Computed values

TaMnFeSn in F-43m by MS1 => electron band mass 0.35 m_0
Y₆Si₂AsTe₃ in P-1 by DFT-r2SCAN => cell parameter a 4.225 Å, cell length b 8.595 Å, cell parameter along the c axis 9.575 Å
MgZn₂WN₄ in I-42m, (100) surface plane, 11.7 Å thick by DFT-HSE06 => calculated electronic band gap 1.2 eV
InAl₆P₄As₃ in R3m, neutral hydrogen in an interstitial position (Hᵢ), 42-atom supercell, referenced to the pure elements by MACE-MPA-0 (machine-learned potential) => formation enthalpy 0.9 eV
MgCrPd₆ in Pmmm, copper-on-chromium substitution (CuCr), 1-in-4 replacement by DFT-PBEsol => energy of substitution 0.2 eV
Nb₃Ir in Pm-3n, bismuth-on-niobium substitution (BiNb), 1-in-24 replacement by DFT (LDA) => density of states N(E) averaged over approximately EF ± 0.4 eV 0.759 states/eV per atom
Pt₄Au₅ in I4/mmm by r²SCAN+D3(BJ)-ATM+SOC => density of states N(E) averaged over approximately EF ± 0.2 eV 0.640 states/eV per atom
Ti2Nb2C3 in C2/m, (001) surface, 15.8 Å film by v2-sregTM => calculated electronic band gap 0.0 eV
LiAl₅S₄Se₄ in P-42m by PET-OMAD-S (machine-learned potential) => compression modulus 38 GPa
Y₃AlO in R-3m by DFT-PBEsol => density of states N(E) averaged over approximately EF ± 0.4 eV 0.563 states/eV per atom
monoclinic CsSnCl₃, (001) surface plane, 23.0 Å thick by DFT-HSE06 => ionization potential 6.3 eV; vs measured: CsSnCl3 (Pm-3m): ionisation energy 6.44 eV (film, UPS aligned with DFT DOS)
CoCu₃ in C2/m, (010) surface plane, 7.4 Å thick by DFT-HSE06 => vacuum work function 4.2 eV
Sc₂Mo₂Cr₇Co in Pm, far configuration by DFT-PBEsol => density of states N(E) averaged over approximately EF ± 0.4 eV 1.058 states/eV per atom, energy change ΔE on forming the pair from isolated defects -0.133 eV
FeCo₄Al₅ in P4/mmm by EAM (force field) => C44 70.71 GPa, Hill-averaged Poisson ratio 0.377, polycrystalline longitudinal sound velocity 5.636 km/s, polycrystalline transverse sound velocity 2.503 km/s, Debye characteristic temperature from elastic data 356.7 K
Ta2WMoSe8 in P-6m2, P substituting for Se (site 2 of 4), 1 in 32 by r²SCAN+D3(BJ) => energy of substitution 1.3 eV
RbC₂N₂I₃ in Pmmn, tellurium-on-iodine substitution (TeI) (1-fold site), 1-in-12 replacement by DFT (LDA) (remark: doubtful: it includes the strain energy of another functional's geometry) => energy of substitution 1.6 eV
CaPt₄Al₆ in P-6m2, neutral aluminum-on-calcium antisite (AlCa), 66-atom supercell, referenced to the pure elements by PET-OMat-S (machine-learned potential) => formation enthalpy 2.5 eV
Y₂SSeH₂ in P-3m1, (11-20) surface plane, 9.4 Å thick by r²SCAN+rVV10 => specific surface energy 1.3 J m⁻²
SiTe₂, neutral tellurium vacancy (VTe) (site 2 of 2) in a sheet, periodic cell with 24 atoms by PBEsol+D3(BJ) => CBM depth below vacuum 3.7 eV
Mn₂Co₃CuNi₂ in Fmmm by PET-OMat-S (machine-learned potential) => Hill-averaged shear modulus GH 63.20 GPa, Young's modulus E in the Hill approximation 165.2 GPa, ω_max(Γ) of the simulation cell 295.8 cm^-1, ΔE_mix vs. P4/mmm MnCo₂Ni and P4/mmm MnCu₂Ni 17.52 meV/atom, Hill-averaged Poisson ratio 0.307, polycrystalline longitudinal sound velocity 5.159 km/s
VS₂H in R3m by HSE06+D3(BJ) => calculated electronic band gap 1.5 eV
La2ScPd4Sb3 in P-4m2 by DFT-PBEsol => C33 138.4 GPa, C44 15.46 GPa, Hill-averaged Poisson ratio 0.387
Ge₃SiC₂ in P1 by DFT-PBEsol => density of states N(E) averaged over approximately EF ± 0.4 eV 0.114 states/eV per atom
BeZnSe₂ in P-4m2, neutral zinc vacancy (VZn), 32-atom supercell, referenced to the pure elements by DFT-PBEsol (remark: doubtful) => formation enthalpy 3.1 eV